Calculated properties

## K3Bi8 (space group P-4m2)
r²SCAN results
heat of formation: -0.24 eV/atom

## CuNiF4 (space group P-421m)
r²SCAN results
computed smallest direct band-gap energy Eg,dir: 0.97 eV

## PX-phase PbTiO3
an optimally tuned hybrid (PBE-based, with a spin-orbit correction) results
computed lowest direct band gap minus fundamental band gap from the optimally tuned hybrid: 0.00 eV

## K2Be5H12 (space group P-4)
r²SCAN results
heat of formation: -0.15 eV/atom

## monoclinic HfO2 (space group P21/c)
GGA-PBEsol results
mass per unit volume: 10.20 g/cc
lab value: density 10.3 g/cm³ (monoclinic, powder)

## HoScS3 (space group R32), gap: HSE06, wavelength: 589, thickness: 500
an independent-particle absorption spectrum (PBE, shifted to HSE06's gap) results
remark: 4f levels left out
computed blueshift of the optical absorption onset from the electronic band gap: 0.28 eV
polarization anisotropy of the absorption onset: 0.07 eV
linear absorption coefficient at a wavelength of 589 nm: 0.00 per μm
theoretical maximum solar cell efficiency for a film 500 nm thick: 2.9 %
n(589 nm): 2.78
birefringence (λ = 589 nm): 0.016

## CoMoCl5 (space group Cmcm)
r²SCAN+U results
heat of formation: -1.17 eV/atom

## Be4Si2O7(OH)2 (space group Cmc21)
PBE0 results
Eg (PBE0): 8.70 eV

## Li3RhSi (space group Cmcm)
r²SCAN+rVV10 results
V/N: 14.4 Å³/atom

## RbCaYF6 (space group F-43m)
r²SCAN results
heat of formation: -4.01 eV/atom

## Y2CoMnO6 (space group P21/c)
r²SCAN results
max. atomic moment: 2.59 μB
saturation magnetisation μ_0M_s: 0.00 T
ferromagnetic stabilization energy relative to the lowest competing magnetic order: -7 meV per magnetic atom

## NaAgBr2 (space group P4/mmm)
HSE06 results
computed smallest direct band-gap energy Eg,dir: 3.88 eV

## Lu2TeO6 (space group P42/mnm)
r²SCAN+rVV10 results
net spin moment: 0.00 μB per atom

## ThI2Br2 (space group I-4)
HSE06 results
computed band gap: 3.36 eV

## Ba2TaCu3P4 (space group P42/nnm)
r²SCAN results
G-modulus: 39 GPa
modulus of elasticity: 99 GPa

## HfTaWB6 (space group P-6m2)
r²SCAN results
mass per unit volume: 12.20 g/cc
atomization energy per atom: 7.21 eV/atom
DOS at EF: 0.34 per eV per atom

## CuAs2O4 (space group P42/mbc)
r²SCAN results
heat of formation: -1.13 eV/atom

## K2ReI6 (space group Fm-3m)
r²SCAN+rVV10 results
V/N: 38.9 Å³/atom
lab value: K2ReI6 (Pc): volume 38.75 Å³/atom (295 K, diffraction)

## TaCoNi (space group Imma)
GGA-PBE results
V/N: 12.8 Å³/atom

## FeBe5 (space group F-43m), no spin
r²SCAN results
bulk modulus B0: 155 GPa

## KCdBr3 (space group Pnma)
HSEsol results
net spin moment: 0.00 μB per atom

## Ta4Ni5Ge5 (space group I-4)
r²SCAN+rVV10 results
V/N: 16.0 Å³/atom

## scheelite-type NaIO4 (space group I41/a)
HSE06 results
computed smallest direct band-gap energy Eg,dir: 3.90 eV

## NaCuMnSe2 (space group P21/m)
GGA-PBE results
V/N: 20.9 Å³/atom